Crystal	Space group	experiment	Functional	Remark	Magnetic moment per atom [μB/atom]
Nb3Ru	P4/mmm	-	r2SCAN meta-GGA	-	0.00
YAl3C	Cmcm	-	r2SCAN meta-GGA	-	0.00
MoK3N3	No. 12	-	r2SCAN meta-GGA	-	0.00
GaHgNi3S2	No. 166	-	r2SCAN meta-GGA	the magnetic order is undecided	0.00
W3Be2	P4/mbm	-	r2SCAN meta-GGA	-	0.00
AlBe3Y	No. 119	-	r2SCAN meta-GGA	-	0.00
Zr4InC2S	P-6m2	-	r2SCAN meta-GGA	-	0.00
rocksalt terbium mononitride	-	saturation moment per atom = 4.25 μB (low-temperature saturation moment)	r2SCAN meta-GGA	4f moments left out	0.00
RhWO4	Cmmm	-	r2SCAN+U	-	0.00
GaBiSe3	No. 8	-	r2SCAN+rVV10	-	0.00
AgNaTe	No. 62	-	DFT (PBE)	-	0.00
cubic rubidium hexafluorotitanate	-	-	r2SCAN+rVV10	-	0.00
CrCs2Cl6	No. 139	-	r2SCAN+rVV10	the magnetic order is undecided	0.00
GaNbTa2B4	No. 156	-	r2SCAN meta-GGA	-	0.00
BNH2	No. 160	-	r2SCAN+rVV10	-	0.00
ReAsTe	No. 31	-	r2SCAN meta-GGA	-	0.00
MgNiSb	Pnma	-	r2SCAN meta-GGA	-	0.00
KGeTe	Cmcm	-	r2SCAN meta-GGA	-	0.00
Sn2Ag2La	No. 139	-	r2SCAN meta-GGA	-	0.00
LaPtSi	P-6m2	-	r2SCAN+rVV10	-	0.00
In3LiBr6	No. 225	-	r2SCAN+rVV10	-	0.00
ThCuNaTeS2	No. 63	-	r2SCAN meta-GGA	-	0.00
NiLi2Ge	No. 216	-	DFT (PBEsol)	-	0.00
KZnGaCl4	Pnma	-	r2SCAN meta-GGA	-	0.00
Ti3Cu	P4/mmm	-	r2SCAN meta-GGA	-	0.00
paraguanajuatite (bismuth(III) selenide)	-	-	r2SCAN+D4	-	0.00
LiTcO4 (lithium pertechnetate)	No. 227	-	DFT (PBEsol)	-	0.00
rock-salt RbI	Fm-3m	-	r2SCAN+rVV10	-	0.00
RhGaO3	No. 161	-	r2SCAN meta-GGA	-	0.00
ThCs2Br6	No. 225	-	r2SCAN+rVV10	-	0.00
ThSn2O6	C2/m	-	r2SCAN meta-GGA	-	0.00
Tl2MoO4	Fd-3m	-	r2SCAN meta-GGA	-	0.00